Computed values

When Co3O4 [Fd-3m] (-1.5% biaxial strain in the (111) plane) is calculated with SevenNet-l3i5 (machine-learned potential) (remark: not the ground state), the elastic strain energy is 3.586 meV/atom and the average in-plane stress (tensile positive) is -3.989 GPa.
When CdPbS₂ [No. 123] (at 4 GPa) is calculated with LDA (remark: without LO-TO splitting), the highest Γ-point phonon frequency is 243 cm-1.
We ran LDA on AuCuGa₂O₄ [No. 187] (at 9 GPa) and found that its computed smallest direct gap is 1.681 eV.
When Ta₅MoN₆ [No. 187] is calculated with PBEsol, the average DOS within approximately ±0.4 eV of the Fermi level is 0.173 states/eV per atom.
When Li2PbTa2O7 [I4/mmm] is calculated with PBE0@PBE, the computed bandgap is 4.52 eV.
When HfZrO4 [P-4m2] is calculated with LDA, the V/N is 10.7 A^3/atom.
When a two-dimensional crystal of ordered Sn₀.₇₅Ge₀.₂₅Se is calculated with LDA (remark: doubtful), the EA is 3.82 eV.
When TaV₂WCN₃ [No. 156] is calculated with r²SCAN+rVV10 (remark: doubtful: it includes the strain energy of another functional's geometry), the E_form is -0.83 eV atom⁻¹.
When TlBiBr₄ [No. 65] is calculated with PBE (remark: doubtful: it includes the strain energy of another functional's geometry), the E_form is -0.86 eV atom⁻¹.
We ran PBE+D3(BJ) on NbWTe₄ [No. 31] (+2.4% biaxial strain in the (100) plane, other dimensions held) (remark: doubtful) and found that its elastic strain energy is 11.32 meV/atom.
We ran LDA on wurtzite CdTe [No. 186] (remark: doubtful: it includes the strain energy of another functional's geometry) and found that its total energy with respect to the NaCl-type structure is -113.3 meV/atom.
We ran r2SCAN on ZrNbCN [No. 123] and found that its average DOS within approximately ±0.2 eV of the Fermi level is 0.356 states/eV per atom and its avg. Fermi velocity v_F is 8.064 10⁵ m/s.
We ran MACE-MPA-0 (machine-learned potential) on Ti₄CrAlN₂ [No. 187] (+1% uniaxial strain along [0001]) and found that its V/N is 12.9 A^3/atom.
We ran PBE on Ta₂O₅ [No. 65] (-1.5% uniaxial strain along [100]) and found that its lowest zone-center optical phonon frequency (negative if imaginary) is -30.56 cm-1.
When LuBa₂Cu₃O₆ [No. 123] (+1.6% uniaxial strain along [001]) is calculated with PW91, the V/N is 15.3 A^3/atom. Experimentally, unstrained LuBa2Cu3O6 (P4/mmm) has a volume of 14.55 Å³/atom (diffraction).
When 2H-WSe₂ (-3% biaxial strain in the (0001) plane, other dimensions held) is calculated with GFN1-xTB (tight binding) (remark: doubtful), the direction-averaged hole mass m_h (harmonic mean) is 0.650 mₑ. In the lab, WSe2 (single layer, P63/mmc) shows a hole mass of 0.54 m_e (monolayer, film, ARPES).